Relaxed structures from a DFT study of Si on Bi's site in Bi2Se3 (R-3m)

They can include metastable forms and reference structures, such as a clean host or a free molecule. Learned potentials proposed many of the starting structures, and made any amorphous part.

A periodic cell (Bi19Se30Si, charge +1), relaxed in DD-RSH-CAM:
50
Lattice="-10.3616 3.5894 0 -4.1447 -4.7858 -9.76 -6.217 -5.9823 9.76" pbc="T T T"
Bi -12.406 -2.38 -7.805
Bi -8.271 -2.441 -7.814
Se -14.491 -3.564 -6.324
Se -10.346 -3.62 -6.278
Se -6.189 -3.624 -6.319
Se -12.362 0.042 -6.294
Se -12.419 -4.796 -3.455
Se -16.582 -4.75 -3.428
Se -8.27 -4.807 -3.423
Se -10.273 -1.263 -3.434
Se -14.484 -1.224 -3.433
Se -6.209 -1.214 -3.446
Bi -8.311 -2.389 -1.959
Bi -18.642 -5.979 -1.919
Bi -10.357 -5.988 -1.901
Bi -6.193 -6.031 -1.898
Bi -14.488 -5.948 -1.899
Bi -12.437 -2.424 -1.891
Bi -4.086 -2.398 -1.911
Bi -10.352 1.199 -1.863
Se -14.486 -3.681 -0.096
Se -12.34 0.066 -0.11
Se -8.28 -7.172 0.033
Se -16.571 -7.14 0.043
Se -12.431 -7.145 0.041
Se -10.339 -3.597 0.022
Se -4.151 -0.03 0.029
Se -10.384 3.559 0.045
Se -8.325 -0.024 0.069
Se -5.63 -3.923 0.484
Bi -12.537 -4.796 1.816
Bi -2.039 -1.219 1.845
Bi -10.403 -1.093 1.814
Bi -16.536 -4.803 1.864
Bi -10.332 -8.352 1.97
Bi -8.313 -4.755 1.968
Bi -6.243 -1.233 1.979
Si -4.559 -4.552 2.46
Se -12.991 -2.072 3.002
Se -14.498 -5.993 3.435
Se -10.38 -5.934 3.447
Se -6.135 -5.846 3.527
Se -4.22 -2.528 3.52
Se -8.368 -2.344 3.451
Se -8.3 -7.202 6.327
Se -10.386 -3.683 6.266
Se -6.254 -3.613 6.342
Se -14.418 -3.536 6.297
Bi -12.418 -4.77 7.779
Bi -8.333 -4.791 7.834

A periodic cell (Bi19Se30Si, net moment 1 μB), relaxed in DD-RSH-CAM with forces of up to 0.20 eV/Å left:
50
Lattice="-10.3616 3.5894 0 -4.1447 -4.7858 -9.76 -6.217 -5.9823 9.76" pbc="T T T"
Se -4.166 -4.793 -9.727
Bi -12.408 -2.378 -7.802
Bi -8.281 -2.434 -7.816
Se -14.505 -3.578 -6.311
Se -10.343 -3.619 -6.301
Se -6.224 -3.622 -6.302
Se -12.402 0.043 -6.294
Se -14.514 -1.218 -3.463
Se -6.224 -1.194 -3.452
Se -16.593 -4.793 -3.433
Se -12.451 -4.792 -3.442
Se -8.287 -4.811 -3.443
Se -10.369 -1.211 -3.431
Bi -18.662 -5.987 -1.914
Bi -10.37 -5.987 -1.91
Bi -6.224 -5.986 -1.903
Bi -14.514 -5.922 -1.853
Bi -12.439 -2.379 -1.925
Bi -8.259 -2.416 -1.877
Bi -4.161 -2.393 -1.922
Bi -10.414 1.17 -1.872
Se -16.587 -7.157 0.023
Se -12.435 -7.154 0.024
Se -8.297 -7.186 0.012
Se -10.339 -3.592 0.016
Se -6.164 -3.604 0.006
Se -14.504 -3.524 0.042
Se -12.499 -0.029 0.018
Se -8.304 -0.023 0.042
Se -4.15 -0.014 0.005
Bi -16.516 -4.761 1.881
Bi -12.473 -4.778 1.89
Bi -8.264 -4.75 1.88
Bi -6.234 -1.271 1.879
Bi -2.059 -1.252 1.861
Bi -10.413 -1.159 1.876
Bi -10.351 -8.367 1.963
Si -14.499 -1.209 2.061
Se -5.927 -5.809 3.282
Se -4.145 -2.722 3.267
Se -12.722 -2.229 3.288
Se -10.34 -5.933 3.448
Se -8.324 -2.381 3.43
Se -14.493 -5.979 3.453
Se -8.282 -7.175 6.307
Se -14.527 -3.609 6.333
Se -10.392 -3.572 6.324
Se -6.24 -3.597 6.313
Bi -12.444 -4.767 7.83
Bi -8.313 -4.779 7.839

A periodic cell (Bi19Se30Si, charge -1), relaxed in DD-RSH-CAM:
50
Lattice="-10.3616 3.5894 0 -4.1447 -4.7858 -9.76 -6.217 -5.9823 9.76" pbc="T T T"
Se -14.506 -1.198 -9.734
Bi -12.424 -2.383 -7.834
Bi -8.281 -2.418 -7.829
Se -14.509 -3.588 -6.319
Se -10.345 -3.614 -6.326
Se -6.227 -3.619 -6.316
Se -12.407 0.04 -6.319
Se -14.525 -1.214 -3.457
Se -6.236 -1.211 -3.457
Se -16.582 -4.78 -3.43
Se -12.43 -4.785 -3.44
Se -8.289 -4.817 -3.43
Se -10.404 -1.196 -3.437
Bi -18.664 -6 -1.917
Bi -10.367 -5.989 -1.906
Bi -6.218 -5.983 -1.9
Bi -14.508 -5.918 -1.853
Bi -12.429 -2.377 -1.925
Bi -8.254 -2.412 -1.867
Bi -4.171 -2.393 -1.922
Bi -10.42 1.167 -1.863
Se -16.584 -7.171 0.01
Se -12.436 -7.163 0.016
Se -8.294 -7.182 0.016
Se -14.51 -3.607 -0.01
Se -10.357 -3.594 0.008
Se -6.246 -3.569 -0.043
Se -12.426 0.014 -0.039
Se -8.303 -0.009 0.025
Se -4.147 -0.016 0.01
Bi -10.354 -8.37 1.947
Bi -8.215 -4.775 1.915
Bi -16.51 -4.717 1.902
Bi -12.465 -4.732 1.915
Bi -6.204 -1.289 1.906
Bi -2.099 -1.275 1.892
Bi -10.439 -1.183 1.897
Si -14.495 -1.209 1.987
Se -4.144 -2.657 3.34
Se -10.341 -5.937 3.435
Se -5.972 -5.834 3.359
Se -8.312 -2.386 3.433
Se -12.667 -2.249 3.356
Se -14.496 -5.966 3.452
Se -8.317 -7.184 6.319
Se -14.49 -3.588 6.319
Se -10.376 -3.611 6.329
Se -6.239 -3.6 6.317
Bi -12.453 -4.767 7.827
Bi -8.321 -4.777 7.84

A periodic cell (Bi19Se30Si, net moment 1 μB), relaxed in HSE06:
50
Lattice="-10.3616 3.5894 0 -4.1447 -4.7858 -9.76 -6.217 -5.9823 9.76" pbc="T T T"
Se -4.173 -4.804 -9.724
Bi -12.401 -2.367 -7.799
Bi -8.275 -2.447 -7.812
Se -14.489 -3.574 -6.318
Se -10.34 -3.616 -6.318
Se -6.219 -3.617 -6.314
Se -12.41 0.038 -6.313
Se -14.52 -1.214 -3.452
Se -6.215 -1.193 -3.451
Se -16.598 -4.778 -3.425
Se -12.439 -4.774 -3.442
Se -8.281 -4.82 -3.437
Se -10.414 -1.195 -3.442
Bi -12.445 -2.366 -1.956
Bi -18.651 -5.996 -1.931
Bi -10.373 -5.996 -1.918
Bi -6.233 -5.989 -1.903
Bi -8.251 -2.42 -1.876
Bi -4.176 -2.391 -1.912
Bi -10.423 1.167 -1.885
Bi -14.501 -5.907 -1.845
Se -8.294 -7.183 0.006
Se -16.584 -7.14 0.019
Se -12.437 -7.134 0.017
Se -14.513 -3.62 -0.002
Se -10.33 -3.599 0.025
Se -6.24 -3.555 -0.044
Se -12.422 0.021 -0.028
Se -4.141 -0.026 0.011
Se -8.305 -0.04 0.054
Bi -2.024 -1.243 1.833
Bi -16.5 -4.771 1.85
Bi -12.498 -4.804 1.865
Bi -8.296 -4.732 1.866
Bi -6.261 -1.287 1.859
Bi -10.403 -1.125 1.851
Bi -10.348 -8.371 1.958
Si -14.506 -1.209 2.345
Se -4.146 -2.675 3.332
Se -12.677 -2.253 3.349
Se -14.499 -5.991 3.441
Se -10.348 -5.943 3.419
Se -5.974 -5.839 3.352
Se -8.335 -2.38 3.418
Se -8.29 -7.173 6.317
Se -14.482 -3.591 6.315
Se -10.384 -3.613 6.311
Se -6.242 -3.599 6.317
Bi -12.431 -4.759 7.79
Bi -8.314 -4.789 7.827

A periodic cell (Bi19Se30Si, net moment 1 μB), relaxed in DD-RSH-CAM:
50
Lattice="-10.3616 3.5894 0 -4.1447 -4.7858 -9.76 -6.217 -5.9823 9.76" pbc="T T T"
Se -4.169 -4.802 -9.724
Bi -12.402 -2.37 -7.797
Bi -8.28 -2.444 -7.813
Se -14.494 -3.573 -6.315
Se -10.341 -3.617 -6.302
Se -6.22 -3.62 -6.308
Se -12.407 0.042 -6.299
Se -12.443 -4.783 -3.45
Se -14.52 -1.217 -3.466
Se -10.401 -1.2 -3.453
Se -6.22 -1.197 -3.459
Se -16.595 -4.783 -3.438
Se -8.281 -4.816 -3.448
Bi -12.441 -2.368 -1.955
Bi -18.652 -5.992 -1.93
Bi -10.368 -5.99 -1.918
Bi -6.233 -5.991 -1.907
Bi -8.256 -2.419 -1.875
Bi -4.169 -2.39 -1.918
Bi -10.424 1.164 -1.885
Bi -14.507 -5.913 -1.848
Se -8.296 -7.184 0.007
Se -16.584 -7.146 0.019
Se -12.437 -7.138 0.019
Se -14.509 -3.593 0.006
Se -10.331 -3.597 0.023
Se -6.217 -3.568 -0.032
Se -12.446 0.005 -0.021
Se -4.143 -0.022 0.007
Se -8.306 -0.035 0.051
Bi -2.041 -1.245 1.838
Bi -16.509 -4.766 1.86
Bi -12.485 -4.791 1.877
Bi -8.289 -4.743 1.872
Bi -6.247 -1.277 1.868
Bi -10.408 -1.139 1.86
Bi -10.347 -8.369 1.96
Si -14.506 -1.206 2.306
Se -4.146 -2.682 3.333
Se -14.496 -5.987 3.447
Se -10.346 -5.938 3.438
Se -5.964 -5.832 3.353
Se -8.331 -2.379 3.423
Se -12.688 -2.245 3.352
Se -8.286 -7.174 6.3
Se -14.493 -3.596 6.313
Se -10.384 -3.604 6.301
Se -6.244 -3.599 6.309
Bi -12.431 -4.761 7.795
Bi -8.318 -4.789 7.823
